Simulation summary

compound, space group, case, functional, remark, result, measured
hexagonal lanthanum tribromide, -, -, LAK, -, theoretical smallest direct gap 3.883 eV, band gap 5.9 eV
CoNi3Si4, Pm, (100)-plane biaxial strain: +3%, DFT (PBEsol), -, "density of states within about 0.2 eV of the Fermi level 0.302 states/eV per atom; energy relative to the unstrained cell 15.95 meV/atom; mean in-plane stress, positive in tension 7.532 GPa", -
V4MoN5, R-3m, -, MACE-MPA-0 (machine-learned potential), -, volume 8.9 Å³/atom, -
rock-salt nickelous oxide, -, -, optB88-vdW, doubtful, volume 9.0 Å³/atom, volume 9.12 Å³/atom (diffraction)
LuCrO3, Pnma, -, RPBE+U, not the ground state, largest spin moment on one atom 2.885 μB, "ordered moment 2.51 μB (for Cr, 4.2 K)"
ordered In0.5Ga0.5N, Cm, -, DFT (PBE), -, lattice constant a 12.49 Å; lattice constant b 3.390 Å; lattice constant c 5.911 Å; density 6.380 g/cm³; mean distance to the nearest neighbour 2.024 Å; β of the conventional cell 117.8 °, -
Fe3CoB2, Fmm2, +0.8% biaxial strain in the (010) plane, PET-OMat-S (machine-learned potential), -, "energy relative to the unstrained cell 1.506 meV/atom; mean in-plane stress, positive in tension 3.361 GPa", -
Ge4SSe2Te, Pm, +0.75% uniaxial strain along [100], DFT-LDA, -, volume 22.5 Å³/atom, -